## ordered GaP0.625As0.375 (#6)
PBE0@PBE results
theoretical energy band gap: 2.30 eV

## InGa3N4 (P3m1), on the lattice of InAl3N4
HSEsol results
theoretical energy band gap: 1.98 eV
experiment: InGa3N4 (alloy, P63mc): band gap = 2.55 eV (film, 105 nm, 295 K, optical transmission)

## LiScBi2O7 (C2)
r²SCAN results
theoretical energy band gap: 1.13 eV

## rock-salt KCl (Fm-3m), at 2 GPa
HSE06@PBE results
theoretical energy band gap: 6.78 eV
experiment: KCl (NaCl structure, Fm-3m) at ambient pressure: band gap = 8.5 eV (approximate value)

## GaCuCoSb (#26)
PW91 results
theoretical energy band gap: 0.00 eV

## Ir5B4 (#194), under biaxial strain of +3% in the (0001) plane
LDA (VWN) results
theoretical energy band gap: 0.00 eV

## Ta3AlC2 (P63/mmc)
rev-vdW-DF2 results
theoretical energy band gap: 0.00 eV

## InAl5N6 (#123)
GW (G₀W₀@PBEsol) results
theoretical energy band gap: 3.50 eV

## Pt3VTe8 (#10)
PBE results
theoretical energy band gap: 0.00 eV

## Mg4CBr4 (I4/mmm)
GW (G₀W₀@PBE) results
theoretical energy band gap: 1.58 eV

## ordered W0.5Mo0.5Si2 (#65)
PBE results
theoretical energy band gap: 0.00 eV

## CdGe2Cl6 (P-3m1)
optB88-vdW results
theoretical energy band gap: 2.58 eV

## PtGe (#216), using the SnGe cell parameters
r²SCAN results
theoretical energy band gap: 0.00 eV
experiment: unstrained PtGe (phase not stated): band gap = 0 eV (a metal, no gap)

## Li2N2S3O3 (#5), ε = +2% along [100], all other strain components zero
r²SCAN0+D4 results
theoretical energy band gap: 2.23 eV

## InAlC3N6 (#161), using the InGaC3N6 cell parameters
PBE results
theoretical energy band gap: 2.32 eV

## ordered SbOCl0.5Br0.5, atomically thin sheet
PBEsol results
theoretical energy band gap: 1.79 eV